- Ba2Au (Pnma): DFT (r2SCAN) energy of formation -0.52 eV/atom
- wurtsalt ZrZnN2: r2SCAN, averaged at 300 K mean hole mass 0.61 mₑ
- RbNbO2Cl2 (P21/m), gap: HSE06, wavelength: 589, thickness: 500: r2SCAN+rVV10 theoretical Kane energy of the transition across the least direct gap 0.01 eV
- α-AlLiGeO4: r2SCAN+rVV10 (remark: without LO-TO splitting) top optical phonon 936 cm-1
- Ag3In3Te4I4 (P-4): r2SCAN+rVV10 volume 36.3 Å³/atom
- InHI2 (Immm): a symmetry test for piezoelectricity size of the longitudinal piezoelectric coefficient d along c 0.0 pC/N, largest coupling of a longitudinal thickness vibration 0.0 %, largest longitudinal piezoelectric strain coefficient 0.0 pC/N, largest longitudinal piezoelectric stress coefficient 0.00 C/m², largest transverse coefficient e31,f of a clamped film 0.00 C/m², largest longitudinal piezoelectric voltage coefficient 0 mV m/N
- TaTlI2Cl6 (P-1): DFT (r2SCAN) electronic permittivity 4.35
- Mo2SbS2 (P21/m): DFT (r2SCAN) volume 19.2 Å³/atom; vs experiment: volume = 18.68 Å³/atom (diffraction)